First-principles data

LaLuF6 [P2/m] was studied in PBE0, where its computed max. energy gap near E$_F$ equals 9.825 eV and its computed energy gap between occupied and unoccupied states equals 9.825 eV.

Within r2SCAN meta-GGA, L12 FeNi$_3$ [Pm$\bar{3}$m] (remark: doubtful: it includes the strain energy of another functional's geometry) is found to have a formation energy per atom of -0.13 eV atom⁻¹.

Within DFT (PBE), IrNiSi$_2$ [Pmc2$_1$] is found to have a formation energy per atom of -0.60 eV atom⁻¹.

Within DFT (PBEsol), ZnSn$_3$Te$_4$ [Pm$\bar{3}$m] is found to have a bulk modulus of 50 GPa.

Within r2SCAN meta-GGA, a neutral Li vacancy in LiPd7 [Fm-3m] (32-atom cell) (remark: doubtful) is found to have a D(E) averaged from about 0.4 eV below to about 0.4 eV above E$_F$ of 1.175 states/eV per atom.

Within DFT (PBE), Bi$_{Ti}$ in Ba$_2$TiRuO$_6$ [P4/mmm] (site fraction 1/4) is found to have a length of lattice vector a of 4.095 Å, a lattice parameter c of 8.184 Å, a ⟨d$_{NN}$⟩ (dopant site, 6-fold coordination) of 2.233 Å and a relative change in volume per atom of 5.725 %.

Within HSE06 hybrid DFT, Hf$_{Zr}$ in ZrGeTe [P4/nmm] (doped with 6.25% hafnium) (remark: doubtful) is found to have a computed max. energy gap near E$_F$ of 0.264 eV and a computed energy gap between occupied and unoccupied states of 0.264 eV. As measured, undoped ZrGeTe (tetragonal ZrSiS-type (PbFCl-type), P4/nmm) has a band gap of 0 eV (metallic, no gap).

Within DFT (PBE), a (001)-oriented film of nickel monohydride (~7 Å thick) is found to have a length of lattice vector a of 2.632 Å and a height difference Δz between the highest and lowest atoms of 5.926 Å.

Within DFT (PBEsol), Mg$_2$Zn$_4$S$_3$Te$_3$(010) surface [Cm] (18.5 Å thick layer) is found to have a surface energy per unit area of 0.17 J m-2.

N substituting for O in anatase TiO2 [I41/amd] (under +2.4% of biaxial strain in the (001) plane, 1 in 20) was studied in DFT (PBE), where its length of lattice vector a equals 3.894 Å, its lattice parameter c equals 9.411 Å, its ⟨d$_{NN}$⟩ (dopant site, 3-fold coordination) equals 2.018 Å and its relative change in volume per atom equals 0.260 %.

C49 hafnium disilicide [Cmcm] was studied in DFT (PBE), where its D(E) averaged from about 0.4 eV below to about 0.4 eV above E$_F$ equals 0.241 states/eV per atom.

V$_{Nb}^{0}$ in ordered Ta$_{0.75}$Nb$_{0.25}$N [Cmm2] (supercell size: 32 atoms, reference: pure elements) was studied in rev-vdW-DF2 (remark: doubtful: it includes the strain energy of another functional's geometry), where its formation enthalpy equals 3.78 eV.